{"compound": "MoNb2N3", "space_group": "P-3m1", "method": "PBE", "average DOS within approximately ±0.2 eV of the Fermi level [states/eV per atom]": 0.546}
{"compound": "cubic Ag6Mo", "space_group": "Fm-3m", "system": "-1.5% uniaxial strain along [111], other dimensions held", "method": "PBEsol", "magnetic moment per atom [μB per atom]": 0.6}
{"compound": "alpha-quartz-type gallium orthoarsenate", "space_group": "P3_121", "system": "-1.6% uniaxial strain along [11-20]", "method": "HSE06@PBE", "calculated E_g [eV]": 5.1}
{"compound": "rock-salt PbSe", "space_group": "Fm-3m", "method": "CHGNet 0.3.0 (machine-learned potential)", "bulk modulus K [GPa]": 34, "experimental value": "bulk modulus = 54 GPa (cubic, from elastic constants)"}
{"compound": "cubic HgSr", "space_group": "Pm-3m", "method": "SevenNet-l3i5 (machine-learned potential)", "modulus of rigidity (Hill average) [GPa]": 15.26, "Hill-averaged Young's modulus [GPa]": 38.88, "elastic tensor component C11 [GPa]": 47.97, "elastic tensor component C12 [GPa]": 19.05, "elastic tensor component C44 [GPa]": 15.81, "VRH Poisson's ratio": 0.274}
{"compound": "trigonal Se6Te2VW3", "space_group": "P3m1", "method": "MACE-MPA-0 (machine-learned potential)", "remark": "doubtful: it includes the strain energy of another functional's geometry", "E_f [eV per atom]": -0.4}
{"compound": "trigonal ordered AlSe0.75S0.25", "space_group": "P3m1", "method": "rSCAN", "remark": "doubtful: it includes the strain energy of another functional's geometry", "E_f [eV per atom]": -0.9}
{"compound": "hexagonal In4O4SSe", "space_group": "P-6m2", "system": "-0.5% biaxial strain in the (0001) plane", "method": "PBEsol", "volume [Å^3/atom]": 15}
{"compound": "rhombohedral InO6TlV2", "space_group": "R-3", "system": "R-3 order with 0% unlike pairs", "method": "PBEsol", "crystallographic density D_x [g/cm³]": 3.643, "average distance from each atom to its closest neighbor [Å]": 1.772, "unit cell dimension c [Å]": 47.66}
{"compound": "α-trizinc diphosphide", "system": "+2% biaxial strain in the (001) plane, other dimensions held", "method": "PET-OMat-S+D3(BJ) (machine-learned potential)", "elastic strain energy [meV atom⁻¹]": 7.110, "average in-plane stress (tensile positive) [GPa]": 2.990}
{"compound": "orthorhombic B2CTa3", "space_group": "Amm2", "method": "r2SCAN", "E_f [eV per atom]": -0.4}
{"compound": "rhombohedral Cs2F12Zn3Zr", "space_group": "R-3m", "system": "+3.6% biaxial strain in the (0001) plane", "method": "HSE06", "calculated E_g [eV]": 6.0}
{"compound": "cubic cadmium(II) telluride", "method": "SevenNet-l3i5 (machine-learned potential)", "modulus of rigidity (Hill average) [GPa]": 11.60, "Hill-averaged Young's modulus [GPa]": 31.39, "elastic tensor component C11 [GPa]": 44.73, "elastic tensor component C12 [GPa]": 31.14, "elastic tensor component C44 [GPa]": 16.59, "VRH Poisson's ratio": 0.353, "experimental value": "shear modulus = 14.2 GPa, Young's modulus = 37 GPa (zincblende), C11 = 53.3 GPa (zinc blende), C12 = 36.5 GPa (single crystal, 293 K, ultrasonic), C44 = 20.2 GPa (300 K), Poisson's ratio = 0.41 (zincblende)"}
{"compound": "Mg6As3P", "space_group": "R-3m", "method": "LDA", "volume [Å^3/atom]": 23}
{"compound": "orthorhombic InMnO3", "space_group": "Pnma", "method": "PBE", "remark": "doubtful: it includes the strain energy of another functional's geometry", "E_f [eV per atom]": -1.6}
{"compound": "RuSi2", "space_group": "Fm-3m", "method": "optB88-vdW", "volume [Å^3/atom]": 16}
{"compound": "rutile SnO2", "space_group": "P42/mnm", "method": "PBE", "volume [Å^3/atom]": 12, "experimental value": "volume = 11.92 Å³/atom (diffraction)"}
{"compound": "monoclinic ordered In0.5Al0.5GaS3", "space_group": "Cm", "method": "LDA", "volume [Å^3/atom]": 19}
{"compound": "tetragonal ordered LaGa0.5Al0.5O3", "space_group": "P4/mmm", "method": "PBEsol", "volume [Å^3/atom]": 11}
{"compound": "trigonal SSe3VW", "space_group": "P3m1", "method": "PBE+D3(BJ)", "a [Å]": 3.247, "unit cell dimension c [Å]": 12.41, "crystallographic density D_x [g/cm³]": 7.384, "average distance from each atom to its closest neighbor [Å]": 2.464, "shortest center-to-vertex distance in the S coordination polyhedron [Å]": 2.417, "distance from sulfur to the furthest atom in its first coordination sphere [Å]": 2.417}
{"compound": "trigonal ordered In0.5Al0.5N", "space_group": "P3m1", "method": "PBE", "remark": "doubtful", "orientationally averaged electronic relative permittivity ε_r,∞": 6.471, "long-wavelength refractive index n_∞ averaged over polarisation directions": 2.544}
{"compound": "Cu2GaAlSe4", "space_group": "I-4", "system": "-1.5% uniaxial strain along [001], other dimensions held", "method": "PBE", "average distance from each atom to its closest neighbor [Å]": 2.428, "shortest center-to-vertex distance in the Se coordination polyhedron [Å]": 2.423, "distance from selenium to the furthest atom in its first coordination sphere [Å]": 2.456}
{"compound": "Ta4Ti3C7", "space_group": "Cm", "method": "SevenNet-0 (machine-learned potential)", "bulk modulus K [GPa]": 280}
{"compound": "orthorhombic PdPtSi2", "space_group": "Pmc2_1", "system": "+1% uniaxial strain along [001]", "method": "PBEsol", "volume [Å^3/atom]": 15}
{"compound": "tetragonal Li2Nb2O7Sr", "space_group": "I4/mmm", "system": "+2% biaxial strain in the (001) plane, other dimensions held", "method": "PET-OMat-S (machine-learned potential)", "elastic strain energy [meV atom⁻¹]": 11.30, "average in-plane stress (tensile positive) [GPa]": 6.979}
{"compound": "tetragonal ordered Hf0.5Ti0.5O2", "space_group": "P-42_1m", "system": "+1% uniaxial strain along [100], other dimensions held", "method": "r2SCAN", "remark": "doubtful", "electron band mass [m0]": 3.35}
{"compound": "gamma-trisilicon tetranitride", "space_group": "Fd-3m", "system": "+1.5% biaxial strain in the (001) plane, other dimensions held", "method": "r2SCAN", "electron band mass [m0]": 0.38, "experimental value": "Si3N4 (amorphous): electron mass = 0.5 m_e (film, approximate value)"}
{"compound": "monoclinic ordered Ge0.5Si0.5O2", "space_group": "C2", "system": "-1% uniaxial strain along [001]", "method": "PBEsol", "volume [Å^3/atom]": 16}
{"compound": "rhombohedral ordered PtGe0.25Si0.75", "space_group": "R3m", "method": "SevenNet-l3i5 (machine-learned potential)", "E_f [eV per atom]": -0.5}
{"compound": "orthorhombic O8Sn3Ti", "space_group": "Immm", "method": "PBE", "volume [Å^3/atom]": 12}
{"compound": "tetragonal ordered W0.5Mo0.5O3", "space_group": "P4mm", "system": "+2% biaxial strain in the (001) plane", "method": "PBEsol", "remark": "doubtful", "average distance from each atom to its closest neighbor [Å]": 1.825, "shortest center-to-vertex distance in the Mo coordination polyhedron [Å]": 1.708}
{"compound": "rhombohedral NaSbTe2", "space_group": "R-3m", "system": "+2.4% uniaxial strain along [0001]", "method": "LDA", "remark": "doubtful", "harmonic mean of the directional hole effective masses [m0]": 0.607}